First-principles data

- Rb2Cu3Se3 (Cmcm): r2SCAN+rVV10 absolute reflectance anisotropy between polarizations at 633 nm 12 points
- Na3BiSb2Se6 (P-1): r2SCAN (remark: without LO-TO splitting) highest Γ-point phonon frequency 203 cm^-1
- Sr6ScGa(BO3)6 (R-3): r2SCAN D_calc 4.33 g/cc, formation energy with respect to competing phases -11 meV atom⁻¹, cohesive energy (E_coh) 6.35 eV atom⁻¹
- ZnBe₄Se₅ (zinc beryllium selenide) (R3m): r2SCAN D_calc 4.51 g/cc, formation energy with respect to competing phases 28 meV atom⁻¹, cohesive energy (E_coh) 3.82 eV atom⁻¹
- Cs₂NaAcF₆ (cesium sodium actinium fluoride) (Fm3̄m): r2SCAN total magnetic moment per atom 0.00 μ_B/atom
- intermetallic SnBi₃ (Im3̄m): r2SCAN+rVV10 bulk modulus B_0 54 GPa
- PtS₂ (platinum sulfide) (P6₃mc): r2SCAN+rVV10 average volume per atom 19.3 Å³ per atom [experiment: PtS2 (P-3m1): volume 18.26 Å³/atom (diffraction)]
- Cu₂InAlSeS₃ (P1), (010) surface: r2SCAN surface formation energy 0.48 J/m2
- Zr5Mo (C2/m), (001) surface: r2SCAN WF 3.35 eV
- MnSi₆C₅N₂ (Pnnm): r2SCAN largest local moment 3.76 Bohr magnetons, J_s 0.00 T, lowest energy among non-FM spin configurations, referenced to FM -365.9 meV per magnetic atom
- Be3PdTe4 (P-4m2), temperature: 300: Boltzmann equation in PET-MAD, on a structure that the potential relaxed and DFT didn't isotropic average of the lattice thermal conductivity κ_l at 300 K from MLP-based BTE calculations 16.67 W/(m K), largest principal value of the lattice thermal conductivity tensor at 300 K (machine learning interatomic potential, phonon BTE) 22.15 W/(m K), MLIP-BTE phonon thermal conductivity at 300 K, minimised over all directions 5.71 W/(m K), anisotropy factor κ_lat(max)/κ_lat(min) at T = 300 K from the BTE with MLIP force constants 3.88, average lattice thermal conductivity without isotope scattering at 300 K from the Boltzmann transport equation with a machine-learned interatomic potential 19.44 W/(m K), phonon ⟨Γ/ω⟩ at 300 K (MLIP, BTE) 0.47 %
- Cs2Ag2Cu2TaVTe8 (P21): r2SCAN+rVV10 D_calc 5.89 g/cc, formation energy with respect to competing phases 26 meV atom⁻¹, cohesive energy (E_coh) 3.62 eV atom⁻¹